Volume, by material and method

FeH10C8O12 (P-1)
- measured: 9.52 Å³/atom (298 K, diffraction)
- calculated, r²SCAN+U+rVV10: 9.01 Å³/atom

C8H20Cl4Se2Sn (P21/c)
- measured: 11.92 Å³/atom (120 K, diffraction)
- calculated, r²SCAN+D3(BJ): 11.65 Å³/atom
- calculated, PET-OMAD-S+D3(BJ) (machine-learned potential): 11.06 Å³/atom
- calculated, r²SCAN+D3(BJ)-ATM: 11.79 Å³/atom

LiEuPS4 (I41/acd)
- measured: 23.47 Å³/atom (diffraction)
- calculated, DFT-r2SCAN: 23.33 Å³/atom

C12H12Cu2N2O10 (P-1)
- measured: 9.45 Å³/atom (293 K, diffraction)
- calculated, r²SCAN+rVV10: 8.78 Å³/atom

C5H10Br2O2 (P21/c)
- measured: 10.78 Å³/atom (173 K, diffraction)
- calculated, r²SCAN+rVV10: 10.26 Å³/atom

Rb2Te3 (Pnma)
- measured: 40.83 Å³/atom (diffraction)
- calculated, r²SCAN+rVV10: 39.97 Å³/atom
- calculated, DFT-HSE06: 42.36 Å³/atom
- calculated, DFT-r2SCAN: 41.87 Å³/atom

KF·4H2O (P21/c)
- measured: 10.71 Å³/atom (diffraction)
- calculated, r²SCAN+rVV10: 10.23 Å³/atom

AlPO4 (I-4)
- measured: 12.94 Å³/atom (diffraction)
- calculated, DFT-PBEsol: 15.66 Å³/atom
- calculated, DFT (LDA): 14.42 Å³/atom
- calculated, DFT-PBE: 16.02 Å³/atom

HoCoB5O10 (P21/c)
- measured: 8.87 Å³/atom (diffraction)
- calculated, r²SCAN+U: 8.85 Å³/atom

PtSiSb (Pbca)
- measured: 18.99 Å³/atom (diffraction)
- calculated, HSE06+D3: 18.42 Å³/atom
- calculated, r²SCAN+rVV10: 19.32 Å³/atom
- calculated, DFT-r2SCAN: 19.51 Å³/atom

YbCu4In (F-43m)
- measured: 15.28 Å³/atom (diffraction)
- calculated, DFT-PBE: 15.88 Å³/atom
- calculated, DFT-r2SCAN: 15.26 Å³/atom

UGe3 (Pm-3m)
- measured: 18.60 Å³/atom (diffraction)
- calculated, DFT-r2SCAN: 18.28 Å³/atom
- calculated, DFT-PBEsol: 17.77 Å³/atom
- calculated, DFT-HSE06: 17.98 Å³/atom